According to r2SCAN, aluminum orthoborate (space group C2/m) has a density ρ of 3.70 g/cm3, a formation energy with respect to competing phases of 136 meV/atom and a crystal binding energy relative to isolated atoms of 6.48 eV atom⁻¹.
In experiments on Mg2Ge2O4(O2) (Pbca), the optical gap is 5.68 eV (polycrystal, 295 K, diffuse reflectance). According to r2SCAN, Mg₂Ge₂O₄(O₂) (space group C2) has a theoretical band-gap energy of 3.3 eV.
At the r2SCAN level, Mn2TcO6 (space group P-31m) shows a net spin moment of 0.0 μB/atom.
According to r2SCANh, Lu₂MgTaO₅N (space group Pc) has a V/N of 12 Å3/atom.
According to r2SCAN+U+rVV10, CrXeF₆ (space group P2₁/c) has a density ρ of 3.79 g/cm3 and a formation energy with respect to competing phases of 4 meV/atom.
At the r2SCAN level, Zn₂Ga₂O₅ (space group P2₁) shows a heat of formation of -1.9 eV atom⁻¹.
According to r2SCAN+rVV10, BaWC₂ (space group P1) (remark: the magnetic order is undecided) has a net spin moment of 0.0 μB/atom.
At the r2SCAN+U level, Ca₂LaMn₂FeO₉ (space group P3̄c1) shows a net spin moment of 0.0 μB/atom.
According to r2SCAN+U, TiW₂O₆ (space group Fdd2) has a net spin moment of 0.4 μB/atom.
At the r2SCAN level, PdInF₅ (space group P6₃/mmc) shows a V/N of 12 Å3/atom.
At the r2SCAN level, Mn₄NiRhAlGe (space group Pmm2) shows a heat of formation of -0.4 eV atom⁻¹.
At the PET-OMat, harmonic, on a structure that the potential relaxed and DFT didn't level, NiSnSb₂S₆ (space group C2/m) shows a lowest Γ-point optical phonon frequency from a machine-learned potential (negative if imaginary) of 37 cm-1, a MLIP highest zone-center phonon frequency without the non-analytical correction of 303 cm-1, a minimum phonon frequency over cell-doubling q-points with a machine-learned interatomic potential (negative values denote imaginary frequencies) of 19 cm-1, a MLIP minimum phonon frequency ω_min (negative if imaginary, otherwise 0) of 0 cm-1, a maximum phonon frequency (machine-learning potential) of 319 cm-1 and an average vibrational frequency calculated with a machine-learned force field of 169 cm-1.
According to r2SCAN, LiV₃Se₄ (space group P4̄3m) has a V/N of 24 Å3/atom.
According to r2SCAN, Ir₂SnB (space group Pmmn) has a shear modulus of 84 GPa and a Young modulus of 222 GPa.
At the r2SCAN+U level, Fe4Hf3O12 (space group R3m) shows a largest atom-resolved magnetic moment of 3.83 μB, a net magnetization of 0.00 T and an energy of the lowest non-ferromagnetic order relative to the ferromagnetic state of -206.3 meV per magnetic atom.
According to derived from diffusion Monte Carlo on cohesion (with LDA's fixed nodes) and from the RPA on formation and cohesion (on r2SCAN's orbitals), B₁₃As₃ (space group P1) has a RPA underestimation of the cohesive energy of 0.40 eV atom⁻¹.
According to r2SCAN, SrMnRuO₅(111̄) surface (space group C2) (remark: perhaps lowered by a distortion) has a surface energy σ of 0.7 J/m2.
According to r2SCAN+U, MnFeF₅ (space group C2/c) has a shear modulus of 31 GPa and a Young modulus of 84 GPa.
According to r2SCAN, CaSn₈ (space group P3̄m1) has a B0 of 41 GPa.
At the r2SCAN+rVV10 level, ScTi₄P₅ (space group C2/c) shows a net spin moment of 0.0 μB/atom.
At the r2SCAN level, Sr₃AlWN₅ (space group C2/c) shows a V/N of 16 Å3/atom.
According to r2SCAN, SnGe(101) surface (space group Pmma) has a valence band maximum below the vacuum level of 4.7 eV.
According to r2SCAN+rVV10, CuAl2Sn2P5 (space group P21212) has a net spin moment of 0.0 μB/atom.
According to r2SCAN, Sr7Ga20O34Cl6 (space group R-3) has a heat of formation of -2.3 eV atom⁻¹.
Experimentally, CaMoO3 (perovskite type, Pnma) has a density of 5.171 g/cm³ (X-ray cell volume). According to r2SCAN+U, CaMoO₃ (space group Cmcm) has a density ρ of 4.67 g/cm3 and a formation energy with respect to competing phases of 267 meV/atom.
At the r2SCAN+rVV10 level, Hf₂WO₇ (space group P2₁/c) shows a theoretical minimum direct energy gap of 3.62 eV.
According to r2SCAN+U+rVV10, FeZrF₇ (space group C2/m) has a heat of formation of -3.4 eV atom⁻¹.
At the HSE06 level, Sc5AsP3 (space group Cm) shows a heat of formation of -1.4 eV atom⁻¹.
At the r2SCAN level, Ti₄MnInGa₂(100) surface (space group P4/mmm) shows a surface energy σ of 1.6 J/m2.
According to r2SCAN+U, V₂SiO₄ (space group Fd3̄m) (gap: own, wavelength: 589, thickness: 500) has a theoretical optical absorption edge minus bandgap of 0.05 eV, a theoretical EP at the smallest direct gap of 0.39 eV, a refractive index at a wavelength of 589 nm of 2.25 and a birefringence value (Δn) at λ = 589 nm of 0.058.
At the derived from diffusion Monte Carlo on cohesion (with LDA's fixed nodes) and from the RPA on formation and cohesion (on r2SCAN's orbitals) level, trifluorophosphine (space group P6₃) shows a RPA underestimation of the cohesive energy of 0.23 eV atom⁻¹.
According to r2SCAN+U, double perovskite bismuth iron chromium oxide has a heat of formation of -1.7 eV atom⁻¹.